LDA run on ordered Mg0.5Cd0.5S [P3m1], on the lattice of MgZnS2 finished: mean electron effective mass = 0.20 m_e
TM run on ZnAsP [P3m1], on the lattice of ZnSbP (remark: doubtful: the cell isn't fully relaxed) finished: density of states within about 0.2 eV of the Fermi level = 0.344 states/eV per atom, mean Fermi velocity = 8.040 10⁵ m/s
LDA run on Fe7Pd [I4/mmm] finished: formation energy = 0.10 eV/atom
PBEsol run on La2YIn3S6 [C2/m] finished: bulk modulus = 45 GPa
HSE06+D3 run on C5H4P2O3Se2 [P-1], at 2 GPa finished: theoretical band gap = 2.28 eV
LDA run on I [I4/mmm], at 4 GPa finished: volume = 30.6 Å³/atom; vs measured: I (Cmce) at ambient pressure: volume = 41.15 Å³/atom (100 K, diffraction)
PBEsol run on Nb2Ti2BiSb [I4mm], on the lattice of Hf2Ti2BiSb finished: theoretical band gap = 0.00 eV
rSCAN run on ordered Ta0.5Nb0.5W3 [P4/mmm] finished: formation energy = -0.07 eV/atom
r2SCAN run on Pt2NiCuAl6 [P3m1], on the lattice of Pt2NiAgAl6 finished: mean distance to the nearest neighbour = 2.502 Å, mean distance from the Cu site to its 11 nearest neighbours = 2.651 Å
r2SCAN+SOC run on Cr2Se2ClI [Pmm2], +3% biaxial strain in the (001) plane, other dimensions held finished: largest spin moment on one atom = 3.203 μB, largest orbital moment on one atom, in size = 0.019 μB
PBEsol run on CdSnBe2Te4 [C2] finished: mean distance from the Be site to its 4 nearest neighbours = 2.440 Å
r2SCAN+D3(BJ) run on C5H6N2O5 [P-1], +2.4% biaxial strain in the (001) plane (remark: doubtful) finished: mean electron effective mass = 6.37 m_e
PBEsol run on MoWRh2Co4 [Amm2] finished: density = 12.34 g/cm³, mean distance to the nearest neighbour = 2.526 Å, lattice constant a = 4.126 Å, lattice constant b = 5.209 Å, lattice constant c = 9.032 Å, mean distance from the Rh site to its 12 nearest neighbours = 2.587 Å
HSE06 run on ordered Cd0.75Zn0.25Te [R3m] finished: lattice constant a = 4.565 Å, lattice constant c = 44.92 Å, density = 5.610 g/cm³, mean distance to the nearest neighbour = 2.773 Å
WC run on CsMg2Hg2As3 [Pmmm] (remark: doubtful: it includes the strain energy of another functional's geometry) finished: formation energy = -0.39 eV/atom
HSE06 run on Ru5Pt4Mn [P4/mmm], on the lattice of Fe5Pt4Mn finished: theoretical band gap = 0.00 eV
rVV10 run on skippenite (Bi2Se2Te) [R-3m], +3.6% uniaxial strain along [0001] finished: volume = 32.5 Å³/atom; vs measured: unstrained Bi2Se2Te (R-3m): volume = 29.43 Å³/atom (diffraction)
r2SCAN run on Cu2Hf3Si4 [C2/m] finished: density of states within about 0.2 eV of the Fermi level = 0.219 states/eV per atom
PET-OMat-S (machine-learned potential) run on Ta3TiC2Pb2 [P3m1], on the lattice of Ta3TiC2Ge2 finished: elastic constant C44 = 187.0 GPa, Poisson's ratio (Hill average) = 0.314, longitudinal speed of sound in a polycrystal = 5.485 km/s, transverse speed of sound in a polycrystal = 2.859 km/s, elastic Debye temperature = 394.9 K
N12 run on Ti2FeN [R-3m] finished: density of states within about 0.2 eV of the Fermi level = 0.554 states/eV per atom, mean Fermi velocity = 2.764 10⁵ m/s, spin polarisation near the Fermi level = 8.36 %, largest spin moment on one atom = 0.821 μB
PET-OMAD-S (machine-learned potential) run on Ag5Sn3 [C2/m] (remark: without LO-TO splitting) finished: highest zone-center phonon frequency = 157 cm-1
PBEsol run on Sc6ZrTiO2 [Cm] finished: volume = 17.9 Å³/atom
rVV10 run on C9H9ClN2O2 [P-1], +0.8% biaxial strain in the (001) plane finished: hole mass (harmonic mean over directions) = 2.818 m_e, energy relative to the unstrained cell = 0.067 meV/atom, mean in-plane stress, positive in tension = 0.155 GPa
r2SCAN run on W2Ru3Ni [Cm], +2.4% biaxial strain in the (100) plane, other dimensions held finished: mean distance to the nearest neighbour = 2.642 Å, shortest distance from Ni to its first shell of neighbours = 2.647 Å, longest distance from Ni to its first shell of neighbours = 2.821 Å